DFT results

DD-RSH-CAM run on AlPO4 (space group P6222) finished: calculated band gap = 10.79 eV [measured: AlPO4 (phase not stated): optical gap = 8.1 eV]
BEEF-vdW run on ordered In0.25Ga0.75TlSe2 (space group P3m1) (remark: doubtful: the gap is so narrow that the bands may be crossed or inverted) finished: calculated band gap = 0.03 eV
HSE06 run on IrAgCu2Al4 (space group P3m1), under uniaxial strain of +1.6% in the [0001] direction finished: calculated band gap = 0.00 eV
v2-sregTM run on Al4CO4 (space group Cmc21), uniaxial ε_[100] = +1%, ε⊥ = 0 finished: calculated band gap = 3.84 eV
optPBE-vdW run on GdCoSn2 (space group Cmmm), same cell size and shape as GdCoGa2 finished: calculated band gap = 0.00 eV
HSE06+D3(BJ) run on C10H5FN2 (space group P-1) finished: calculated band gap = 3.23 eV
PBEsol run on Ba2RuNbO6 (space group P4/mmm), P4/mmm-type order, 33% pairs of dissimilar atoms finished: calculated band gap = 0.00 eV
rSCAN run on NaAg2AlBr6 (space group Fm-3m) finished: calculated band gap = 1.23 eV
HSE03 run on ScFeC2 (space group Amm2) finished: calculated band gap = 0.00 eV
HSE12s run on cubic TiS2 (space group Fd-3m), under +1.12% shear between [001] and [110] finished: calculated band gap = 0.29 eV [measured: unstrained TiS2 (C6, P-3m1): optical gap = 0.7 eV (298 K, Ti1+xS2, x near 0)]
LDA run on NbSn2S5Se (space group P3m1), under uniaxial strain of -1.5% in the [11-20] direction finished: calculated band gap = 0.00 eV
HSE06 run on ordered Ti0.5Zr0.5O2 (space group C2/m), same cell size and shape as TiWO4 finished: calculated band gap = 4.83 eV [measured: unstrained Ti0.5Zr0.5O2 (alloy, Pbcn): band gap = 3.65 eV (diffuse reflectance at room temperature)]
evGW0@r2SCAN run on MgCN2 (space group R-3m), under uniaxial strain of -2% in the [0001] direction finished: calculated band gap = 6.61 eV
PBEsol run on Ca2AsH (space group P4/nmm) finished: calculated band gap = 0.69 eV
B1WC run on InAl3Se4 (space group P63mc), on the lattice of InAl3Te4 finished: calculated band gap = 1.26 eV
HSE06 run on In7Te (space group Fm-3m), uniaxial ε_[111] = +1.6%, ε⊥ = 0 finished: calculated band gap = 0.00 eV
TASK run on WF4 (space group I4/mmm) finished: calculated band gap = 0.00 eV
PBE0-1/3 run on C36H30O6 (space group P-1) finished: calculated band gap = 2.80 eV
HSE06 run on Ag2Al (space group Pmmn), biaxial ε∥ = -0.5%, (001) plane finished: calculated band gap = 0.00 eV
PBEsol run on RbYbSe2 (space group R-3m), -0.5% biaxial strain in the (0001) plane (remark: doubtful: two programs disagree under PBEsol) finished: calculated band gap = 0.00 eV
HSE06 run on CrPtF6 (space group P-1), (010)-layered antiferromagnetic order finished: calculated band gap = 2.98 eV
r²SCAN run on K2H2Te (space group C2/c) finished: calculated band gap = 3.77 eV
B3PW91 run on LiBa4Bi3O12 (space group Im-3m), -2% uniaxial strain along [111] finished: calculated band gap = 2.38 eV
HSE06+D3 run on GeS2 (space group P42/nmc), at 2 gigapascals finished: calculated band gap = 2.46 eV [measured: GeS2 (amorphous) at ambient pressure: optical gap = 3.07 eV]
r2SCANh run on Sn3HfS3Se5 (space group P3m1), -2% biaxial strain in the (0001) plane finished: calculated band gap = 1.28 eV
HSE06 run on AgAlSnTe4 (space group I-4) finished: calculated band gap = 1.33 eV
HSE06 run on ordered Cd0.125Hg0.125Zn0.75Te (space group Cm), under uniaxial strain of -3% in the [010] direction finished: calculated band gap = 1.40 eV
PBEsol+D3 run on zincblende MgSe, under +1.12% shear between [001] and [110] finished: calculated band gap = 2.68 eV [measured: unstrained MgSe (zincblende, F-43m): band gap = 4.0 eV]
PBEsol run on TaO2 (space group I41/a), +3% shear strain between [110] and [001] finished: calculated band gap = 0.41 eV [measured: TaO2 (P42/mnm): band gap = 0.3 eV (film, spectroscopic ellipsometry)]
LDA (VWN) run on Pd2Pt6Si (space group Immm), under uniaxial strain of -1.5% in the [010] direction finished: calculated band gap = 0.00 eV
LDA run on Hf2TiPd4P4 (space group Pm), under uniaxial strain of -1.5% in the [001] direction finished: calculated band gap = 0.00 eV
GLLB-SC run on Ba2ZnF6 (space group I4/mmm), biaxial ε∥ = -3%, (110) plane finished: calculated band gap = 8.49 eV